Computed values

Ni6Ge2P (P-62m) / PBEsol / lattice parameter a 6.099 angstrom / unit-cell edge length c 3.173 angstrom / mass per unit volume 8.581 g cm⁻³ / mean nearest-neighbor separation 2.280 angstrom / smallest first-neighbour distance of phosphorus 2.209 angstrom / longest P–neighbour distance in the first coordination sphere 2.346 angstrom
SiGe (Cm) / PBEsol / lattice parameter a 13.03 angstrom / cell length b 3.931 angstrom / unit-cell edge length c 5.554 angstrom / mass per unit volume 3.899 g cm⁻³ / mean nearest-neighbor separation 2.382 angstrom / lattice angle β of the conventional cell 115.2 degrees
ordered NbW0.5Mo0.5Se4 (Imm2), ε_biax = -1.5% in the (010) plane / PBE+D3(BJ) / lattice parameter a 3.299 angstrom / cell length b 25.40 angstrom / unit-cell edge length c 5.714 angstrom / mass per unit volume 7.611 g cm⁻³ / mean nearest-neighbor separation 2.552 angstrom / smallest first-neighbour distance of niobium 2.571 angstrom
ordered SnS0.5Se1.5 (P-3m1) / r2SCAN+D3(BJ) / lattice parameter a 3.785 angstrom / unit-cell edge length c 24.59 angstrom / mass per unit volume 5.512 g cm⁻³ / mean nearest-neighbor separation 2.670 angstrom / smallest first-neighbour distance of sulfur 2.609 angstrom / longest S–neighbour distance in the first coordination sphere 2.609 angstrom
rhombohedral lanthanum iron oxide, ε_biax = -1.5% in the (0001) plane / PBE / lattice parameter a 5.538 angstrom / unit-cell edge length c 13.64 angstrom / mass per unit volume 6.676 g cm⁻³ / mean nearest-neighbor separation 2.076 angstrom / smallest first-neighbour distance of lanthanum 2.378 angstrom / longest La–neighbour distance in the first coordination sphere 2.378 angstrom [expt.: unstrained LaFeO3 (orthorhombic perovskite, Pbnm, Pnma): density = 6.705 g/cm³ (powder, XRD Rietveld refinement)]
CdHgSTe (R3m), +1.5% biaxial strain in the (0001) plane / PBE / lattice parameter a 4.530 angstrom / unit-cell edge length c 21.60 angstrom / mass per unit volume 6.135 g cm⁻³ / mean nearest-neighbor separation 2.659 angstrom / smallest first-neighbour distance of sulfur 2.548 angstrom / longest S–neighbour distance in the first coordination sphere 2.716 angstrom
ordered Al0.5In0.5Sb (P-4m2) / LDA / lattice parameter a 4.425 angstrom / unit-cell edge length c 6.251 angstrom / mass per unit volume 5.227 g cm⁻³ / mean nearest-neighbor separation 2.682 angstrom
Au2MgSiS4 (I-42m), at 4 GPa / r2SCAN / lattice parameter a 5.444 angstrom / unit-cell edge length c 10.94 angstrom / mass per unit volume 5.885 g cm⁻³ / mean nearest-neighbor separation 2.244 angstrom / average distance from the Mg site to its 4 nearest neighbors 2.436 angstrom
Sn4PtTe10 (P-3m1), pressure: 6 GPa / rev-vdW-DF2 / lattice parameter a 4.099 angstrom / unit-cell edge length c 28.00 angstrom / mass per unit volume 7.929 g cm⁻³ / mean nearest-neighbor separation 2.910 angstrom / smallest first-neighbour distance of platinum 2.705 angstrom / longest Pt–neighbour distance in the first coordination sphere 2.705 angstrom
α-lead difluoride (Pnma), ε_biax = +0.5% in the (010) plane / PBEsol / lattice parameter a 6.440 angstrom / cell length b 3.848 angstrom / unit-cell edge length c 7.702 angstrom / mass per unit volume 8.533 g cm⁻³ / mean nearest-neighbor separation 2.424 angstrom / smallest first-neighbour distance of lead 2.412 angstrom [expt.: PbF2 (Pnma): a = 6.44, b = 3.899, c = 7.651 Å (diffraction, on the paper's own axes); unstrained PbF2 (α, orthorhombic, Pnma): density = 8.24 g/cm³]
TaNb2N3 (Immm) / r2SCAN / lattice parameter a 3.108 angstrom / cell length b 4.398 angstrom / unit-cell edge length c 9.431 angstrom / mass per unit volume 10.53 g cm⁻³ / mean nearest-neighbor separation 2.171 angstrom
La2NiAlO6 (P4/mmm), pressure: 5 GPa / PBE / lattice parameter a 3.804 angstrom / unit-cell edge length c 7.537 angstrom / mass per unit volume 6.996 g cm⁻³ / mean nearest-neighbor separation 2.045 angstrom / average distance from the Ni site to its 6 nearest neighbors 1.897 angstrom
Tl2In2IClBr2 (P4mm), -3.6% uniaxial strain along [110] / PBE / lattice parameter a 5.695 angstrom / unit-cell edge length c 8.566 angstrom / mass per unit volume 5.748 g cm⁻³ / mean nearest-neighbor separation 3.257 angstrom / smallest first-neighbour distance of bromine 3.222 angstrom / longest Br–neighbour distance in the first coordination sphere 4.391 angstrom
GaAlPSb (R3m), -0.75% biaxial strain in the (0001) plane / PBEsol / lattice parameter a 4.068 angstrom / unit-cell edge length c 20.27 angstrom / mass per unit volume 4.277 g cm⁻³ / mean nearest-neighbor separation 2.438 angstrom / smallest first-neighbour distance of gallium 2.452 angstrom / longest Ga–neighbour distance in the first coordination sphere 2.635 angstrom
CdPbAs2 (P-4m2), pressure: 8 GPa / PBE / lattice parameter a 4.280 angstrom / unit-cell edge length c 5.934 angstrom / mass per unit volume 7.173 g cm⁻³ / mean nearest-neighbor separation 2.578 angstrom / smallest first-neighbour distance of arsenic 2.550 angstrom / longest As–neighbour distance in the first coordination sphere 2.660 angstrom
RbZn4As3 (P4/mmm) / PBE / lattice parameter a 4.216 angstrom / unit-cell edge length c 10.49 angstrom / mass per unit volume 5.093 g cm⁻³ / mean nearest-neighbor separation 2.691 angstrom / smallest first-neighbour distance of zinc 2.523 angstrom / longest Zn–neighbour distance in the first coordination sphere 2.671 angstrom [expt.: a = 4.171, c = 10.355 Å (200 K, diffraction)]
Ca3GeN (Pm-3m) / PBE / lattice parameter a 4.823 angstrom / mass per unit volume 3.061 g cm⁻³ / mean nearest-neighbor separation 2.611 angstrom [expt.: a = 4.757 Å (powder X-ray diffraction)]
Ni2PtPd (C2/m), ε_biax = -2% in the (001) plane / PBEsol / lattice parameter a 8.320 angstrom / cell length b 2.613 angstrom / unit-cell edge length c 4.703 angstrom / mass per unit volume 13.79 g cm⁻³ / mean nearest-neighbor separation 2.550 angstrom / smallest first-neighbour distance of platinum 2.549 angstrom
BiSb3Se2Te4 (R3m) / PBE+D3(BJ) / lattice parameter a 4.216 angstrom / unit-cell edge length c 58.83 angstrom / mass per unit volume 6.837 g cm⁻³ / mean nearest-neighbor separation 3.002 angstrom / smallest first-neighbour distance of bismuth 3.040 angstrom / longest Bi–neighbour distance in the first coordination sphere 3.068 angstrom
ReMoO6 (P4212) / PBEsol / lattice parameter a 5.323 angstrom / unit-cell edge length c 7.602 angstrom / mass per unit volume 5.830 g cm⁻³ / mean nearest-neighbor separation 1.857 angstrom / smallest first-neighbour distance of rhenium 1.814 angstrom / longest Re–neighbour distance in the first coordination sphere 1.935 angstrom
phenacite-type trigermanium tetranitride / PBEsol / lattice parameter a 8.094 angstrom / unit-cell edge length c 3.098 angstrom / mass per unit volume 5.176 g cm⁻³ / mean nearest-neighbor separation 1.846 angstrom [expt.: a = 8.032, c = 3.078 Å (β); Ge3N4 (hexagonal): density = 5.25 g/cm³ (powder, 298 K)]
ordered LiTa0.5Nb0.5O3 (R-3), uniaxially strained by +2% along [1-100] / PBEsol / lattice parameter a 5.241 angstrom / unit-cell edge length c 13.64 angstrom / mass per unit volume 5.958 g cm⁻³ / mean nearest-neighbor separation 1.985 angstrom / smallest first-neighbour distance of tantalum 1.981 angstrom / longest Ta–neighbour distance in the first coordination sphere 1.990 angstrom
Ta3CN2 (Imm2) / PBEsol / lattice parameter a 5.822 angstrom / cell length b 9.003 angstrom / unit-cell edge length c 5.257 angstrom / mass per unit volume 14.05 g cm⁻³ / mean nearest-neighbor separation 2.086 angstrom / smallest first-neighbour distance of tantalum 2.036 angstrom
HgBi3 (I4/mmm) / r2SCAN / lattice parameter a 5.401 angstrom / unit-cell edge length c 8.206 angstrom / mass per unit volume 11.48 g cm⁻³ / mean nearest-neighbor separation 3.391 angstrom
ordered Hg0.5Zn0.5S (P3m1) / PBE / lattice parameter a 4.023 angstrom / unit-cell edge length c 6.686 angstrom / mass per unit volume 5.850 g cm⁻³ / mean nearest-neighbor separation 2.420 angstrom
ordered NiSi0.25Ge0.75 (Pm) / PBEsol / lattice parameter a 5.249 angstrom / cell length b 3.433 angstrom / unit-cell edge length c 5.679 angstrom / mass per unit volume 7.799 g cm⁻³ / mean nearest-neighbor separation 2.309 angstrom / lattice angle β of the conventional cell 90.04 degrees
V3Cr3B (Fd-3m) / PBE / lattice parameter a 11.04 angstrom
CeAgSn (P63mc) / PBEsol / lattice parameter a 4.770 angstrom / unit-cell edge length c 7.335 angstrom / mass per unit volume 8.425 g cm⁻³ / mean nearest-neighbor separation 2.913 angstrom
TbNiGe3 (Cmmm) / PBE / lattice parameter a 4.100 angstrom / cell length b 21.73 angstrom / unit-cell edge length c 4.107 angstrom
alpha-nickel sulphide (P63/mmc) / PBEsol / lattice parameter a 3.406 angstrom / unit-cell edge length c 5.075 angstrom / mass per unit volume 5.912 g cm⁻³ / mean nearest-neighbor separation 2.340 angstrom [expt.: a = 3.439, c = 5.348 Å (NiAs type, form stable above 485 C), density = 5.5 g/cm³ (NiAs type)]
Au3Cu5Sb8 (P-3m1), ε_biax = +1% in the (0001) plane / r2SCAN / lattice parameter a 4.322 angstrom / unit-cell edge length c 20.89 angstrom / mass per unit volume 9.254 g cm⁻³ / mean nearest-neighbor separation 2.679 angstrom / smallest first-neighbour distance of gold 2.653 angstrom / longest Au–neighbour distance in the first coordination sphere 2.889 angstrom
SnZrS3 (R3m) / PBEsol / lattice parameter a 7.016 angstrom / unit-cell edge length c 8.975 angstrom / mass per unit volume 3.985 g cm⁻³ / mean nearest-neighbor separation 2.503 angstrom [expt.: SnZrS3 (orthorhombic, Pnma): density = 4.302 g/cm³ (calculated from X-ray cell)]